14H-silicon carbide, +1% biaxial strain in the (10-10) plane / CHGNet 0.3.0 (machine-learned potential) / V/N 10.6 Å^3/atom [experiment: unstrained SiC (P3m1): volume = 10.35 Å³/atom (diffraction)]
Fe₄Co₃Pt [P4/mmm] / GGA-PBE / V/N 12.2 Å^3/atom
rock-salt strontium telluride [Fm3̄m] / GGA-PBE / V/N 37.8 Å^3/atom
Co₂GeSi [P2₁] / PET-OMat-S (machine-learned potential) / V/N 11.7 Å^3/atom
ZrTi3Si8 [Amm2], -0.8% uniaxial strain along [010] / GGA-PBEsol / V/N 14.5 Å^3/atom
MnFe₂Pd [P6̄m2] / MACE-MPA-0 (machine-learned potential) / V/N 12.5 Å^3/atom
Ge₂As₂Te₅ [P3̄m1], +1.5% biaxial strain in the (0001) plane / rev-vdW-DF2 / V/N 28.0 Å^3/atom
ZrS₃ (zirconium trisulfide) [P2₁/m], -2% biaxial strain in the (001) plane / r2SCAN+D3(BJ) / V/N 20.2 Å^3/atom
Pb₂SSe [R3̄m] / PET-MAD-S 1.6 (machine-learned potential) / V/N 28.1 Å^3/atom
LiCAF (LiCAF), +2% biaxial strain in the (0001) plane / PET-OMAD-S (machine-learned potential) / V/N 11.9 Å^3/atom [experiment: unstrained LiCaAlF6 (P-31c): volume = 11.57 Å³/atom (diffraction)]
Hf₃TiO₈ [I4̄2m], +1.2% uniaxial strain along [110] / PET-MAD-S 1.6 (machine-learned potential) / V/N 10.9 Å^3/atom
Ni₂InBi [Pmn2₁], +3% biaxial strain in the (010) plane / GGA-PBE / V/N 18.2 Å^3/atom
AlBNP [P6̄m2], -1.5% uniaxial strain along [11-20] / PET-MAD-S 1.6+D3(BJ) (machine-learned potential) / V/N 14.2 Å^3/atom
CaZnO2 [C2/m] / GGA-PBEsol / V/N 11.7 Å^3/atom
Rb₂NiF₆ (rubidium hexafluoronickelate(IV)) [Fm3̄m] / GGA-PBEsol / V/N 16.4 Å^3/atom [experiment: volume = 16.83 Å³/atom (diffraction)]
Cd₂SeTe [R3̄m] / GGA-PBE / V/N 26.2 Å^3/atom
HgClI [P-4m2] / PET-OMat-S+D3(BJ) (machine-learned potential) / V/N 34.0 Å^3/atom
cubic tungsten trioxide, -1.6% uniaxial strain along [001] / WC / V/N 13.6 Å^3/atom [experiment: unstrained WO3 (P21/c): volume = 13.22 Å³/atom (diffraction)]
W₂AlN [P6₃/mmc], -2% biaxial strain in the (11-20) plane / PET-OMat-S (machine-learned potential) / V/N 12.7 Å^3/atom
HfZrGe2 [Cmmm], at 5 GPa / r2SCAN meta-GGA / V/N 18.2 Å^3/atom
SnSiC₂ [I4̄2d] / PET-MAD-S 1.6 (machine-learned potential) / V/N 13.0 Å^3/atom
HfZr3S8 [Pmm2] / SevenNet-l3i5 (machine-learned potential) / V/N 21.2 Å^3/atom
high quartz (silica) / non-SCC DFTB (tight binding) / V/N 13.0 Å^3/atom [experiment: volume = 13.23 Å³/atom (diffraction)]
vacancy-ordered double perovskite potassium hexachlorotitanate [Fm3̄m], -1.6% uniaxial strain along [110] / GGA-PBEsol / V/N 25.3 Å^3/atom [experiment: unstrained K2TiCl6 (Fm-3m): volume = 26.08 Å³/atom (diffraction)]
WMo3O12 [Pm] / rVV10 / V/N 12.9 Å^3/atom
Mn₆In₂CN [P4/mmm], -1.5% biaxial strain in the (001) plane / PET-OMat-S (machine-learned potential) / V/N 12.0 Å^3/atom
TiCoSi [Pnma] / PET-OMAD-S (machine-learned potential) / V/N 12.6 Å^3/atom
open-framework silicon (Si24), at 8 GPa / GFN1-xTB (tight binding) / V/N 21.8 Å^3/atom [experiment: Si (Fd-3m) at ambient pressure: volume = 20.02 Å³/atom (300 K, diffraction)]
CuO₂ (copper peroxide) [Fd3̄m] / MACE-MPA-0 (machine-learned potential) / V/N 11.6 Å^3/atom [experiment: CuO2 (Fmmm): volume = 18.93 Å³/atom (diffraction)]
Pt₅AgCu₃Al₃ [P2/m], -3% biaxial strain in the (100) plane / EAM (force field) (remark: doubtful: it relaxed to a cell whose proportions differ from the given one's by over 8%) / V/N 13.8 Å^3/atom
Co₃Pd [C2/m], -0.75% biaxial strain in the (001) plane / MEAM (force field) / V/N 12.1 Å^3/atom
InGaSb2 [P3m1], +1% uniaxial strain along [11-20] / PET-OMat-S (machine-learned potential) / V/N 33.5 Å^3/atom